DFT results

According to r²SCAN, Ti6VZn3Ga6Al12 (space group R-3, rhombohedral) has an atomic volume of 15.1 Å^3/atom.
According to r²SCAN, Lu7HfW11SbO48 (space group P1, triclinic) has an atomic volume of 19.9 Å^3/atom.
According to r²SCAN+rVV10, K2Ba (space group P63/mmc, hexagonal) has an atomic volume of 71.5 Å^3/atom.
According to r²SCAN, Sr-åkermanite (strontium magnesium disilicate) (space group P-421m, tetragonal) has an atomic volume of 13.8 Å^3/atom. Experiment gives it a volume of 13.81 Å³/atom (293 K, diffraction).
At the r²SCAN level, Li3MgTaO5 (space group P-1, triclinic) shows an atomic volume of 9.4 Å^3/atom.
According to r²SCAN+rVV10, Ga2SnGeTe2 (space group R3m, rhombohedral) has an atomic volume of 29.9 Å^3/atom.
At the r²SCAN level, ScPt5Si (space group P4/mmm) shows an atomic volume of 15.7 Å^3/atom.
According to r²SCAN+rVV10, NaCuSnTe2 (space group Pnma, orthorhombic) has an atomic volume of 26.2 Å^3/atom.
At the HSE level, GaAs3O6 (space group P-62c) shows an atomic volume of 20.6 Å^3/atom.
At the HSEsol level, CsAs3O6 (space group P21, monoclinic) shows an atomic volume of 19.6 Å^3/atom.
According to r²SCAN, Mg7Ni3O10 (space group Fdd2) has an atomic volume of 9.4 Å^3/atom.
According to r²SCAN+rVV10, thallium tungstate (space group C2, monoclinic) has an atomic volume of 18.9 Å^3/atom.
At the r²SCAN+U level, Li3Cr2(AsO4)3 (space group Ia-3d, cubic) shows an atomic volume of 10.6 Å^3/atom.
According to r²SCAN+U, lithium chromium titanate (space group P4122, tetragonal) has an atomic volume of 10.3 Å^3/atom.
According to r²SCAN+rVV10, Zr4VMo12SbO48 (space group P3, trigonal) has an atomic volume of 14.8 Å^3/atom.
At the r²SCAN level, BiTi8O7 (space group Cmmm, orthorhombic) shows an atomic volume of 12.4 Å^3/atom.
At the r²SCAN level, SrCaTiO4 (space group Pbcm, orthorhombic) shows an atomic volume of 13.0 Å^3/atom.
At the HSE level, KLiMgSiTe4 (space group I-4, tetragonal) shows an atomic volume of 32.7 Å^3/atom.
At the r²SCAN level, KCaY(PO4)2 (space group P64) shows an atomic volume of 13.4 Å^3/atom.
At the r²SCAN+rVV10 level, Cs3Ta6Sn2Sb4 (space group C2/m, monoclinic) shows an atomic volume of 29.4 Å^3/atom.
According to r²SCAN, GdBi11O12(CO3)(SO3)5 (space group P1, triclinic) has an atomic volume of 14.1 Å^3/atom.
At the r²SCAN level, Pr2Ni2Pb (space group Cmmm, orthorhombic) shows an atomic volume of 23.0 Å^3/atom.
At the r²SCAN+U+rVV10 level, Ni2CrCl6 (space group C2/m, monoclinic) shows an atomic volume of 20.8 Å^3/atom.
According to GGA-PBEsol, W3NiGa2C (space group Fd-3m) has an atomic volume of 12.6 Å^3/atom.